{"formula": "BiFeO3", "sg": "Pm-3m", "xc": "PW91", "near-Fermi-level density of states (DOS, window half-width ≈ 0.2 eV) [states/eV per atom]": 0.542, "spin polarisation near the Fermi level [%]": -62.67, "max. atomic spin moment m_s [Bohr magnetons]": 2.383, "experimental value": "BiFeO3 (R3c): ordered moment 3.9 μB (for Fe, give or take 0.2, including the spin that spreads onto neighbouring oxygen, at 5 K, by inelastic neutron scattering, on a single crystal)"}
{"formula": "Sn3S2", "sg": "P21/m", "xc": "DFT (PBE)", "formation energy [eV per atom]": -0.19}
{"formula": "Ca2FeMoBi4", "sg": "P-4m2", "xc": "MACE-MPA-0 (machine-learned potential)", "remark": "without LO-TO splitting", "highest optical phonon frequency at Γ [cm-1]": 159}
{"formula": "orthorhombic Hg₇Pd", "sg": "#25", "case": "in the PdAg₇ lattice", "xc": "DFT (PBEsol)", "near-Fermi-level density of states (DOS, window half-width ≈ 0.2 eV) [states/eV per atom]": 0.261}
{"formula": "trigonal ZnGeNAs", "sg": "#156", "case": "at 7.5 GPa", "xc": "PBE+D3", "volume [Å^3/atom]": 15.6}
{"formula": "rhombohedral AlFeLa₂O₆", "sg": "#148", "xc": "hybrid DFT (HSE06)", "total magnetic moment per atom [Bohr magnetons per atom]": 0.30}
{"formula": "orthorhombic Al₅NiFe", "sg": "#38", "xc": "DFT (PBE)", "formation energy [eV per atom]": -0.38}
{"formula": "monoclinic GeSi₂N₄", "sg": "#6", "xc": "GFN1-xTB (tight binding)", "effective mass of electrons [m₀]": 0.89}
{"formula": "HfZrGe2O8", "sg": "C2/m", "case": "on the lattice of HfZrTi2O8", "xc": "vdW-DF2", "directionally averaged hole effective mass (harmonic mean) [m₀]": 1.159}
{"formula": "In2NP", "sg": "P-3m1", "xc": "TPSS", "near-Fermi-level density of states (DOS, window half-width ≈ 0.2 eV) [states/eV per atom]": 0.386, "mean Fermi speed [10⁵ m/s]": 6.889}
{"formula": "AgAlMo2O8", "sg": "P2", "xc": "DFT (PBE)", "volume [Å^3/atom]": 11.5}
{"formula": "orthorhombic Li₂ClI", "sg": "#38", "xc": "rev-vdW-DF2", "volume [Å^3/atom]": 24.0}